Calculated properties

Crystal & Space group & System & expt. & Method & Remark & Result \\
\hline
Mg$_3$La$_3$AlGa$_2$Si$_3$ & C2, monoclinic & - & - & r2SCAN+SOC & - & volume 24 Å³ per atom \\
niobium phosphide (NbP) & I4$_1$md, tetragonal & - & - & r2SCAN & - & volume 16 Å³ per atom \\
Rb2AuAgSe2 & C2/m & - & - & r2SCAN & - & hole mass (harmonic mean over directions) 0.469 m_e \\
rubidium germanide (RbGe) & P-62m, hexagonal & - & RbGe (P-43n): volume 35.92 Å³/atom (296 K, diffraction) & r2SCAN & - & volume 47 Å³ per atom \\
Ca2Fe3CoSi4 & C222 & - & - & PET-OMat-S (machine-learned potential) & - & bulk modulus 100 GPa \\
AlBNP & Pmm2, orthorhombic & [001] axis strained uniaxially by -1.2% & - & LDA & - & density of states within about 0.2 eV of the Fermi level 0.155 states/eV per atom; mean Fermi velocity 9.007 10⁵ m/s; energy relative to the unstrained cell 1.070 meV/atom; uniaxial stress, positive in tension -2.468 GPa \\
CdCoSnSe$_4$ (cadmium cobalt tin selenide) & I-4, tetragonal & - & - & r2SCAN & not the ground state; without LO-TO splitting & highest zone-center phonon 238 cm⁻¹ \\
VTaNb & P3m1 & on the lattice of TiTaNb & - & HSE06 & - & theoretical band gap 0.0 eV \\
SrMgCuGa intermetallic & R3m, rhombohedral & - & - & MACE-MPA-0 (machine-learned potential) & - & volume 25 Å³ per atom \\
Li$_6$AsP & P-6m2, hexagonal & - & - & LDA & - & theoretical band gap 0.5 eV \\
GaBAs$_2$ & R3m, rhombohedral & - & - & r2SCAN & - & volume 18 Å³ per atom \\
In$_3$Al$_2$AsSb$_4$ & R3m, rhombohedral & under biaxial strain of +1% in the (10-10) plane & - & r2SCAN & - & lowest optical phonon at the zone centre (negative if imaginary) 29.39 cm⁻¹ \\
LaPdMnGe$_2$ (lanthanum palladium manganese germanide) & I-4m2, tetragonal & 10 GPa & - & HSE06 & doubtful & volume 18 Å³ per atom \\
ZrTaSi & P4/nmm & - & - & HSE06 & - & density of states within about 0.2 eV of the Fermi level 0.340 states/eV per atom \\
Ti$_5$S$_4$ (titanium sulfide) & I4/m, tetragonal & - & - & HSE06 & - & formation energy -1.4 eV per atom \\
HfTaN & P3m1 & - & - & PET-OMat-S (machine-learned potential) & - & bulk modulus 211 GPa \\
Sr3CaS2O2 & P4/mmm & - & - & HSE06 & - & density 3.744 g/cm³; mean distance to the nearest neighbour 2.763 Å; lattice constant a 5.660 Å; lattice constant c 5.526 Å; mean distance from O to its 6 nearest neighbours 2.808 Å; mean distance from S to its 6 nearest neighbours 2.808 Å \\
BaCu$_2$Te$_2$ (barium copper telluride) & I4/mmm, tetragonal & - & - & revTPSS & - & volume 25 Å³ per atom \\
Mg$_2$Cd$_3$S$_4$Se & Imm2, orthorhombic & under biaxial strain of +0.75% in the (001) plane & - & PBEsol & without LO-TO splitting & highest zone-center phonon 359 cm⁻¹ \\
Y$_6$SnSiC$_2$ & Fm-3m, cubic & - & - & HISS & - & theoretical band gap 0.0 eV \\
CoRhF$_6$ (cobalt rhodium fluoride) & R-3, rhombohedral & - & - & PET-OMat-S (machine-learned potential) & - & bulk modulus 31 GPa \\
InGa$_4$N$_2$As$_3$ & R3m, rhombohedral & - & - & PET-OMat-S (machine-learned potential) & - & bulk modulus 75 GPa \\
Ti$_2$NiAu intermetallic & P4mm, tetragonal & under biaxial strain of -1.2% in the (100) plane & - & MACE-MPA-0 (machine-learned potential) & - & volume 15 Å³ per atom \\
ferroselite (iron diselenide) & - & 2 GPa & - & TPSSh & - & theoretical smallest direct gap 1.895 eV \\
monoclinic BaCO3 & P21/m & at 4 GPa & BaCO3 (Pnma) at ambient pressure: density 4.29 g/cm³ (293 K) & r2SCAN & - & lattice constant a 4.417 Å; lattice constant b 5.343 Å; lattice constant c 5.958 Å; density 4.736 g/cm³; mean distance to the nearest neighbour 1.564 Å; shortest distance from C to its first shell of neighbours 1.285 Å \\
Na$_3$CuCl$_4$ (sodium copper chloride) & I-42m, tetragonal & - & - & mBEEF & - & theoretical band gap 2.4 eV \\
In4NAs2Bi & R3m & - & - & PBEsol & - & elastic constant C33 101.2 GPa; elastic constant C44 14.91 GPa; Poisson's ratio (Hill average) 0.359; longitudinal speed of sound in a polycrystal 3.437 km/s; transverse speed of sound in a polycrystal 1.613 km/s; elastic Debye temperature 180.7 K \\
TiPtZn intermetallic & P-3m1, trigonal & - & - & HSE06 & - & density of states within about 0.2 eV of the Fermi level 0.293 states/eV per atom \\
VPd$_3$ intermetallic & Pm-3m, cubic & [111] axis strained uniaxially by +2.25% & unstrained VPd3 (I4/mmm): volume 14.34 Å³/atom (diffraction) & HISS & not the ground state; doubtful & volume 16 Å³ per atom \\
magnesium sulfide (MgS) & F-43m, cubic & - & - & PBEsol & - & energy relative to the P42/mnm structure -19.83 meV/atom \\
rhombohedral Bi & R-3m & - & highest zone-centre phonon 98 cm⁻¹ (rhombohedral (A7), Raman) & PET-OMat-S (machine-learned potential) & without LO-TO splitting & highest zone-center phonon 96 cm⁻¹ \\
ilmenite-type NaNbO3 & R-3 & +2% biaxial strain in the (0001) plane, other dimensions held & - & r2SCAN & - & lowest optical phonon at the zone centre (negative if imaginary) 157.0 cm⁻¹; mean electronic relative permittivity 3.727; long-wavelength refractive index (mean over directions) 1.931; birefringence (extraordinary less ordinary index) -0.394 \\